DFT results

Crystal & Space group & System & Method & Remark & Calculated VBM–CBM gap [eV] & measured \\
\hline
MgSn$_2$O$_5$ & Cmcm & - & GGA-PBEsol & - & 1.90 & - \\
Cs$_2$CdPbBr$_6$ & P4/mmm & biaxially strained by +3% in the (100) plane & HSE06@PBE & - & 1.46 & - \\
ordered Sn$_{0.5}$Ge$_{0.5}$S$_{0.25}$Se$_{0.75}$ & Pm & - & HSE06@PBE & - & 1.01 & - \\
sphalerite (zinc sulfide) & - & uniaxial [110] strain of -0.8% & GW (G₀W₀@PBE) & - & 3.09 & unstrained ZnS (β, F-43m): band gap 3.54 eV (300 K) \\
L10 iron palladium & - & - & revPBE & - & 0.00 & - \\
rhombohedral LaGaO3 & R-3c & - & SCAN & - & 4.38 & LaGaO3 (Pnma): band gap 4.4 eV \\
ordered Cd$_{0.5}$Zn$_{0.5}$S & P3m1 & - & GLLB-SC & - & 2.49 & - \\
ordered Cd$_{0.5}$Hg$_{0.5}$Br$_2$ & P$\bar{4}$m2 & - & LDA & - & 1.45 & - \\
FeB-type TiSi & Pnma & +0.8% uniaxial strain along [001] & vdW-DF-C09 & - & 0.00 & unstrained TiSi (Pnma): band gap 0 eV (metallic, no gap) \\
Li$_2$ZrSeO$_6$ & R$\bar{3}$ & with the lattice vectors of Li$_2$ZrTeO$_6$ & r²SCAN & - & 2.36 & - \\
tetragonal hafnium oxide & - & biaxially strained by -2% in the (110) plane & HSE06@PBE & - & 6.39 & HfO2 (phase not stated): band gap 6.0 eV (gate oxide) \\
CsYHf$_2$O$_6$ & P4/mmm & - & HSE06@PBE & - & 4.73 & - \\
sodium antimonite (NaSbO$_2$) & P4mm & (110) in-plane biaxial strain of +2%, no out-of-plane cell relaxation & GW (G₀W₀@LDA) & - & 2.06 & - \\
wurtzite gallium arsenide & P6$_3$mc & - & PBEsol0 & - & 2.15 & GaAs (phase not stated): band gap 1.4 eV (n+ layer, rounded value) \\
ordered Sc$_{0.5}$In$_{0.5}$N & P4/mmm & - & revPBE & - & 0.65 & - \\
Mg$_3$CuO$_4$ & Pm$\bar{3}$m & (001) in-plane biaxial strain of +1%, no out-of-plane cell relaxation & r²SCAN & - & 0.00 & - \\
Ba$_3$HfSn$_2$O$_9$ & Cmmm & - & r²SCAN & - & 2.98 & - \\
ZrTiSi4 & C2/m & -0.5% biaxial strain in the (010) plane & r²SCAN & - & 0.00 & - \\
scandium tantalate (ScTaO$_4$) & P$\bar{4}$m2 & - & GW (G₀W₀@PBE) & - & 3.98 & - \\
Sc$_2$ZrGeO$_7$ & Cmc2$_1$ & - & GGA-PBEsol & - & 1.79 & - \\
Ca$_2$AsVO$_6$ & I4/m & - & LDA & - & 0.00 & - \\
ordered Hf$_{0.5}$Zr$_{0.5}$O$_2$ & P2$_1$/c & - & HSE06@PBE & - & 5.69 & - \\
ordered In$_{0.5}$Ga$_{0.5}$P$_{0.75}$As$_{0.25}$ & Cm & - & GGA-PBEsol & - & 0.59 & - \\
H2TeO4 & P212121 & - & HSE06@PBE & - & 3.47 & - \\
Te$_2$MoO$_9$ & Cmmm & - & HSE06@PBE & - & 1.72 & - \\
In$_4$Al$_2$P$_3$Sb$_3$ & Cm & - & HSE & - & 0.81 & - \\
romarchite (tin monoxide) & - & biaxially strained by -3.6% in the (001) plane & PBE+D3 & - & 0.00 & unstrained SnO (P4/nmm): band gap 0.7 eV \\
BaPbSn$_2$O$_6$ & Amm2 & - & GGA-PBEsol & - & 1.04 & - \\
boron arsenide (BAs) & P6$_3$mc & with the lattice vectors of BP & GFN1-xTB (tight binding) & - & 1.62 & unstrained BAs (cubic (zinc blende), F-43m): band gap 1.82 eV (single crystal, 300 K, UV-visible absorption) \\
CsVBr$_3$ & P6$_3$/mmc & - & HSE06+D3(BJ) & not the ground state & 3.04 & - \\
tin monosulfide (SnS) & Cmcm & with the lattice vectors of SnSe & LDA & - & 0.72 & unstrained SnS (orthorhombic (GeS-type, Pnma)): band gap 1.09 eV (single crystal, 300 K, optical absorption) \\
Ge$_5$Si$_2$C & P3m1 & uniaxial [11$\bar{2}$0] strain of -1.5% & LDA & - & 0.00 & - \\